Computed values

Crystal & Space group & System & Method & Remark & Result & experimental value \\
\hline
B1 YN & - & under uniaxial strain of +3% in the [001] direction & GW (G0W0@HSE06) & - & calculated bandgap energy 1.11 eV & unstrained YN (Fm-3m): band gap 1.5 eV \\
CuSiO$_{3}$ & #51 & - & LDA+U & not the ground state & magnetization M 0.20 Bohr magnetons per atom & - \\
InPdTi & #194 & - & r²SCAN & - & electronic density of states near the Fermi level (within about 0.2 eV) 0.712 states/eV per atom; unscreened plasma energy averaged over polarisation directions 4.553 eV; Drude ħω_p (ab-plane component) 2.815 eV; intraband plasma energy for polarisation parallel to the c axis 6.807 eV; product of resistivity and electron mean free path, averaged over directions 11.14 10⁻¹⁶ Ω m²; ρλ perpendicular to the c-axis 25.84 10⁻¹⁶ Ω m² & - \\
ordered Si$_{0.75}$Sn$_{0.25}$ & #139 & - & PBEsol & - & ρλ perpendicular to the c-axis 3.960 10⁻¹⁶ Ω m²; ρ × λ parallel to the c axis 4.944 10⁻¹⁶ Ω m² & - \\
ZrTi$_{2}$S$_{5}$Se & #156 & - & optB88-vdW & - & calculated bandgap energy 0.00 eV & - \\
Al$_{2}$ZrSr$_{2}$BaO$_{9}$ & #164 & (0001)-plane biaxial strain: +0.5% & HSE12+SOC & - & calculated bandgap energy 0.00 eV & - \\
BaAgInGa2 & Imm2 & - & r²SCAN & - & electronic density of states near the Fermi level (within about 0.2 eV) 0.368 states/eV per atom; unscreened plasma energy averaged over polarisation directions 5.351 eV; product of resistivity and electron mean free path, averaged over directions 14.85 10⁻¹⁶ Ω m² & - \\
SnPtRh$_{2}$ & #123 & - & r²SCAN & - & volume per atom 15.5 Å3/atom & - \\
Sc$_{2}$Si$_{4}$O$_{11}$ & #2 & lattice parameters set to Al$_{2}$Si$_{4}$O$_{11}$ values & HSE06+D3(BJ) & without LO-TO splitting & ω$_{max}$(Γ) 1136 cm^-1 & - \\
Mo$_{2}$VNb$_{5}$ & #5 & under uniaxial strain of -1.5% in the [100] direction & r²SCAN & - & unit-cell edge length a 5.459 Å; cell length b 9.229 Å; cell parameter along the c axis 5.648 Å; crystallographic density D$_{x}$ 8.750 g/cc; average nearest-neighbor distance 2.716 Å; shortest Mo nearest-neighbour distance 2.693 Å & - \\
AlPtTa & #216 & - & MS2 & - & electron effective mass m* 0.14 m_0 & - \\
AlB2-type ScB$_{2}$ & #191 & (0001)-plane biaxial strain: +1.6% & LDA & - & volume per atom 9.8 Å3/atom & unstrained ScB2 (P6/mmm): volume 10.08 Å³/atom (diffraction) \\
BaAg2Br8 & I422 & - & PET-MAD-S 1.6 (machine-learned potential) & doubtful: it relaxed to a cell whose proportions differ from the given one's by over 8% & volume per atom 34.0 Å3/atom & - \\
Zn$_{3}$BeTe$_{4}$ & #160 & +6.75% [1$\bar{1}$00]/[0001] shear strain & PBEsol & - & softest optical mode frequency at q = 0 (negative if unstable) 33.66 cm^-1; average high-frequency dielectric constant 8.680; long-wavelength refractive index n$_{∞}$ averaged over polarisation directions 2.946 & - \\
RhBaSiO$_{6}$ & #149 & - & PBEsol & doubtful & B$_{0}$ 108 GPa & - \\
CdPt$_{5}$P & #123 & - & PET-OMat-S (machine-learned potential) & without LO-TO splitting & ω$_{max}$(Γ) 306 cm^-1 & - \\
MnHg$_{2}$CdS$_{4}$ & #8 & - & PBEsol & not the ground state & magnetization M 0.62 Bohr magnetons per atom & - \\
CaIn2Se4 & I422 & - & PBEsol & - & softest optical mode frequency at q = 0 (negative if unstable) 34.05 cm^-1; average high-frequency dielectric constant 8.182; long-wavelength refractive index n$_{∞}$ averaged over polarisation directions 2.860; extraordinary minus ordinary refractive index 0.473 & - \\
Zn$_{2}$AuCaSi & #107 & - & HSE06 & - & softest optical mode frequency at q = 0 (negative if unstable) 89.21 cm^-1 & - \\
AlRe$_{6}$Ge & #200 & - & HSE06 & - & B$_{0}$ 326 GPa & - \\
RuSrGe$_{3}$ & #107 & - & OFR2 & - & electronic density of states near the Fermi level (within about 0.2 eV) 0.553 states/eV per atom & - \\
AlIn$_{2}$Ti$_{3}$ & #123 & - & r²SCAN & doubtful & intraband plasma energy for polarisation parallel to the c axis 2.167 eV & - \\
Al$_{5}$InAsSb$_{5}$ & #156 & at a pressure of 1.5 GPa & HSE06 & - & volume per atom 28.4 Å3/atom & - \\
chalcopyrite GaAs$_{0.5}$P$_{0.5}$ & #122 & - & PET-OMAD-S (machine-learned potential) & - & volume per atom 21.3 Å3/atom & - \\
Li$_{4}$KCsAsP & #25 & - & r²SCAN & doubtful & m$_{h}$* (harmonic average over directions) 0.509 m_0 & - \\
Pt$_{4}$Rh$_{3}$Ru & #123 & - & HSE12 & - & calculated bandgap energy 0.00 eV & - \\
MoTi$_{2}$Mg & #123 & - & HISS & - & softest optical mode frequency at q = 0 (negative if unstable) 112.7 cm^-1 & - \\
Zr6Ti4AgPd & I4/mmm & - & r²SCAN & - & electronic density of states near the Fermi level (within about 0.4 eV) 1.062 states/eV per atom & - \\
NbTiN & #129 & - & r²SCAN & without LO-TO splitting & ω$_{max}$(Γ) 595 cm^-1 & - \\
MgZnSeS & P1 & - & PET-MAD-S 1.6 (machine-learned potential) & - & volume per atom 22.3 Å3/atom & - \\
LuKTe$_{2}$ & #166 & - & PBEsol & - & stiffness matrix element C13 18.79 GPa; stiffness matrix element C33 50.52 GPa; stiffness matrix element C44 20.92 GPa; isotropic Poisson ratio (VRH) 0.241; polycrystalline longitudinal sound velocity 3.119 km s⁻¹; transverse acoustic velocity v$_{T}$ in polycrystalline form 1.822 km s⁻¹ & - \\
MgCaS$_{2}$ & #63 & - & PET-MAD-S 1.6 (machine-learned potential) & - & total-energy difference E − E_R$\bar{3}$m 72.02 meV per atom & - \\